{"compound": "Bi-I", "system": "under uniaxial strain of +1.5% in the [11-20] direction", "method": "PBEsol", "remark": "doubtful: the k-mesh, or the interpolation on it, may be too coarse", "electronic DOS in a window of about ±0.2 eV centered on the Fermi energy [states/eV per atom]": 0.112}
{"compound": "Bi1 La3 Lu1 Sb3", "space_group": "Amm2, no. 38", "method": "HSE06", "remark": "doubtful: it includes the strain energy of another functional's geometry", "formation enthalpy [eV atom⁻¹]": -1.38}
{"compound": "Ba1 Bi1 F1 Se2", "space_group": "P4/nmm, no. 129", "system": "under uniaxial strain of +1.5% in the [110] direction", "method": "SevenNet-0 (machine-learned potential)", "cell volume per atom [A^3/atom]": 28.0}
{"compound": "HfSi5N8", "space_group": "I-4", "method": "GFN1-xTB (tight binding)", "remark": "doubtful", "harmonic mean of the directional hole effective masses [m0]": 3.468}
{"compound": "ordered PtNiGe1.5Si0.5", "space_group": "Pm, no. 6", "method": "LDA", "remark": "doubtful: it includes the strain energy of another functional's geometry", "formation enthalpy [eV atom⁻¹]": -0.49}
{"compound": "Al2 Se3", "space_group": "Pna21, no. 33", "system": "under uniaxial strain of -1.6% in the [100] direction", "method": "PET-OMAD-S+D3(BJ) (machine-learned potential)", "cell volume per atom [A^3/atom]": 20.5, "expt.": "unstrained Al2 Se3 (Cc): volume = 24.63 Å³/atom (diffraction)"}
{"compound": "Fe1 Ga1 Mn1 V1", "space_group": "F-43m, no. 216", "system": "+3.6% uniaxial deformation along [111], cell otherwise fixed", "method": "rVV10", "magnetization M [Bohr magnetons per atom]": 0.24, "expt.": "unstrained Fe1 Ga1 Mn1 V1 (alloy, disordered L2_1-type Heusler, Fe/Mn mixed 50:50, Fm-3m): saturation moment per atom = 0.23 μB (5 K, isothermal magnetization)"}
{"compound": "B2 Mn1", "space_group": "P6/mmm, no. 191", "system": "+2.4% uniaxial deformation along [0001], cell otherwise fixed", "method": "rVV10+SOC", "calculated band-gap energy [eV]": 0.00, "expt.": "unstrained B2 Mn1 (P6/mmm): band gap = 0 eV (a metal, no gap)"}
{"compound": "KMnCl3", "space_group": "Pm-3m", "system": "-2% biaxial strain in the (111) plane", "method": "HISS", "calculated band-gap energy [eV]": 6.34}
{"compound": "Ag1 Cu8", "space_group": "C2/m, no. 12", "method": "EAM (force field)", "bulk modulus K [GPa]": 114}
{"compound": "Co4 Cu2 Ni1 Rh1", "space_group": "P4/mmm, no. 123", "method": "vdW-DF-C09", "remark": "doubtful: it includes the strain energy of another functional's geometry", "formation enthalpy [eV atom⁻¹]": 0.14}
{"compound": "VWB4", "space_group": "Pmmm", "system": "+2% uniaxial strain along [100]", "method": "r2SCAN", "lattice constant a [angstrom]": 3.089, "lattice parameter b [angstrom]": 3.104, "cell parameter along the c axis [angstrom]": 5.232, "crystal density [g/cc]": 9.202, "mean nearest-neighbor separation [angstrom]": 1.935, "minimum first-shell coordination distance d_min of W [angstrom]": 2.350}
{"compound": "CoSc2O", "space_group": "R-3m", "method": "HSE06", "remark": "without LO-TO splitting", "maximum zone-center phonon frequency (no LO-TO splitting) [cm^-1]": 394}
{"compound": "Ba1 O2 Zn1", "space_group": "P3121, no. 152", "system": "under biaxial strain of -2.4% in the (10-10) plane, other dimensions fixed", "method": "mBJ", "harmonic mean of the directional hole effective masses [m0]": 3.323}
{"compound": "MgAl2TiO6", "space_group": "P-3m1", "method": "HSE06", "calculated lowest direct bandgap [eV]": 1.231}
{"compound": "δ′-NbN", "space_group": "P63/mmc", "method": "HSE06", "electronic DOS in a window of about ±0.2 eV centered on the Fermi energy [states/eV per atom]": 0.140}
{"compound": "O8 Pt1 Te2", "space_group": "C2/m, no. 12", "method": "HSE06", "calculated band-gap energy [eV]": 2.97}
{"compound": "O6 Sn1 Y2 Zn1", "space_group": "C2/m, no. 12", "system": "under an applied pressure of 7.5 GPa", "method": "HSE06+BSE", "reflectivity R(λ = 589 nm) [%]": 12.30, "real refractive index (589 nm)": 2.080}
{"compound": "BaAgAl2", "space_group": "R-3m", "method": "LDA+SOC", "cell volume per atom [A^3/atom]": 25.0}
{"compound": "purple plague (AuAl2)", "space_group": "Fm-3m, no. 225", "system": "(111) biaxial strain, ε = +2%", "method": "BEEF-vdW", "calculated band-gap energy [eV]": 0.00, "expt.": "unstrained AuAl2 (Fm-3m): band gap = 0 eV (a metal, no gap)"}
{"compound": "Cr1 Ti8", "space_group": "I4/mmm, no. 139", "method": "PBEsol", "lowest ω_opt(Γ) (< 0 if imaginary) [cm^-1]": -86.71}
{"compound": "K1 O2 Ta1", "space_group": "R3m, no. 160", "method": "LDA", "cell volume per atom [A^3/atom]": 12.0}
{"compound": "VW3Se5Te3", "space_group": "P3m1", "method": "optB88-vdW", "electronic DOS in a window of about ±0.4 eV centered on the Fermi energy [states/eV per atom]": 0.545, "spin polarization ratio near the Fermi energy [%]": 7.65, "highest spin moment of any atom [μ_B]": 0.834}
{"compound": "BaCaTa2O6", "space_group": "P4/mmm", "system": "on the lattice of BaSrTa2O6", "method": "r2SCAN", "electronic DOS in a window of about ±0.2 eV centered on the Fermi energy [states/eV per atom]": 0.246}
{"compound": "Mo", "space_group": "P63/mmc, no. 194", "method": "PBEsol", "calculated band-gap energy [eV]": 0.00, "expt.": "Mo (Im-3m): band gap = 0 eV (a metal, no gap)"}
{"compound": "Ti8SiC3", "space_group": "R-3m", "system": "+2.4% biaxial strain in the (10-10) plane, other dimensions held", "method": "PET-OMat-S (machine-learned potential)", "elastic strain energy [meV/atom]": 9.811, "direction-averaged in-plane stress σip (positive for tension) [GPa]": 4.326}
{"compound": "Co1 Ta7", "space_group": "Pm-3, no. 200", "system": "(001) biaxial strain, ε = +0.75%", "method": "PET-OMAD-S (machine-learned potential)", "elastic strain energy [meV/atom]": 2.228, "direction-averaged in-plane stress σip (positive for tension) [GPa]": 2.763}
{"compound": "β-B2O3", "space_group": "Cmc21, no. 36", "method": "r2SCAN", "calculated band-gap energy [eV]": 9.36, "expt.": "B2O3 (amorphous): optical gap = 7.2 eV (UV absorption edge)"}
{"compound": "ordered Hf0.75Zr0.25O2", "space_group": "Amm2, no. 38", "method": "PBEsol", "remark": "doubtful: two programs disagree under PBEsol", "ε(0)": 69.7}
{"compound": "S2 Sb1 Sn1 Y4", "space_group": "P2/m, no. 10", "system": "(010) biaxial strain, ε = -0.8%", "method": "PBEsol", "electronic DOS in a window of about ±0.2 eV centered on the Fermi energy [states/eV per atom]": 0.413, "elastic strain energy [meV/atom]": 1.088, "direction-averaged in-plane stress σip (positive for tension) [GPa]": -0.949}
{"compound": "Ru8 W1", "space_group": "I4/mmm, no. 139", "method": "HSE06", "electronic DOS in a window of about ±0.2 eV centered on the Fermi energy [states/eV per atom]": 0.829, "polycrystalline shear modulus in the Voigt-Reuss-Hill approximation [GPa]": 182.1, "polycrystalline Young's modulus (Hill) [GPa]": 466.3, "elastic stiffness coefficient c11 [GPa]": 642.4, "elastic stiffness coefficient c12 [GPa]": 145.2, "elastic stiffness coefficient c13 [GPa]": 271.9}
{"compound": "In1 La6 Se8", "space_group": "Fm-3m, no. 225", "method": "r2SCAN", "νH": 0.309, "speed of sound (longitudinal, polycrystalline) [km/s]": 4.040, "polycrystalline transverse sound velocity [km/s]": 2.126, "Debye temperature from elastic constants [K]": 227.4}